Calculated properties

Compound	Symmetry	System	Method	Remark	top zone-centre optical mode [cm⁻¹]	experiment
SrMg2SbBi	#156	-	r²SCAN	without LO-TO splitting	240	-
metallic rhodium (Rh)	#166	-	SOGGA	without LO-TO splitting	242	-
rock-salt gallium(III) nitride	-	-2% isotropic strain within the (111) plane	HSE06	without LO-TO splitting	305	unstrained GaN (F-43m): highest zone-centre phonon = 552 cm⁻¹
Sc2PbTiO6	#146	-	r²SCAN	without LO-TO splitting	685	-
Mg5ZnTe6	#162	-1% strain applied along the [0001] axis	PET-MAD-S 1.6 (machine-learned potential)	without LO-TO splitting	293	-
SrCaPt2Zn	#44	-	HSE06	without LO-TO splitting	192	-
ordered Mo0.5W0.5Ge2	#65	at 9 GPa	r²SCAN	without LO-TO splitting	286	-
InB4N3P2	Cm	-	PBEsol	without LO-TO splitting	1198	-
AgNi2InSb	P3m1	-	PET-OMat-S (machine-learned potential)	without LO-TO splitting	220	-
MgTe	F-43m	-	PET-OMAD-S (machine-learned potential)	without LO-TO splitting	236	MgTe (phase not stated): zone-centre TO phonon = 235 cm⁻¹ (300 K, Raman spectroscopy)
Pt3RhCu2Al6	I4mm	-2% biaxial strain in the (001) plane	r²SCAN	without LO-TO splitting	339	-
KYTe2	#164	-	PBEsol	without LO-TO splitting	189	-
TaNiGa	F-43m	+1% biaxial strain in the (001) plane	optB88-vdW	without LO-TO splitting	259	-
Mg6TiO8	#225	uniaxial ε_[001] = +1.5%, ε_⊥ = 0	LDA	without LO-TO splitting	663	-
CaAg2S2	#164	-	PBEsol	without LO-TO splitting	259	-
Cs4AuHCl2	#10	+1.5% strain applied along the [010] axis	HSE06	without LO-TO splitting	388	-
Ru5Pt	#187	-	MACE-MPA-0 (machine-learned potential)	without LO-TO splitting	221	-
RbBiSTe	#160	-	HSE06	without LO-TO splitting	208	-
CrIr5	Cmmm	-	HSE06	without LO-TO splitting	265	-
PbSi7	#35	-	PBEsol	without LO-TO splitting	502	-
ordered ZnS0.25Se0.5Te0.25	#25	+3.6% shear deformation between [100] and [010]	PET-MAD-S 1.6 (machine-learned potential)	without LO-TO splitting	290	-
Tl2SeSO5	#1	-	PBEsol	without LO-TO splitting	1056	-
Pb3Sn3SeS5	#8	biaxially strained by +1.5% in the (100) plane, cell otherwise fixed	PBEsol	without LO-TO splitting	222	-
NaAgS	#187	-	MACE-MPA-0 (machine-learned potential)	without LO-TO splitting	201	-
Sc4Bi2AsTe	#65	-	HSE06	without LO-TO splitting	260	-
Pb2C	#119	-	HSE06	without LO-TO splitting	542	-
In3Al2N4As	R3m	-2% biaxial strain in the (10-10) plane	r²SCAN	without LO-TO splitting	758	-
Ca2CuO4	#139	-	MACE-MPA-0 (machine-learned potential)	without LO-TO splitting	521	-
CaYPt4Zn2	#187	-	PBEsol	without LO-TO splitting	232	-
Fe5NiGa2	#139	-3% isotropic strain within the (100) plane	CHGNet 0.3.0 (machine-learned potential)	without LO-TO splitting	242	-
magnesium cyanamide (MgCN2)	#166	-2% strain applied along the [11-20] axis	PBEsol	without LO-TO splitting	2153	-
TiPdCuIn	#216	-	HSE06	without LO-TO splitting	209	-